When GeSe (Cmcm) is calculated with HSE06 hybrid DFT, the calculated smallest direct band-gap energy E_g,dir is 1.13 eV. When GeSe (Pnma) is measured, the smallest direct gap is 1.15 eV (single crystal, room-temperature absorption).

We ran DFT (PBE) on LiNdS₂ (R3̄m, No. 166) (remark: 4f levels left out) and found that its calculated smallest direct band-gap energy E_g,dir is 2.55 eV.

When K₂CoTe₂ (Ibam, No. 72) is calculated with HSE06 hybrid DFT, the calculated smallest direct band-gap energy E_g,dir is 2.92 eV.

When K₃CeF₇ (Pmn2₁, No. 31) is calculated with r²SCAN+U, the calculated smallest direct band-gap energy E_g,dir is 3.51 eV.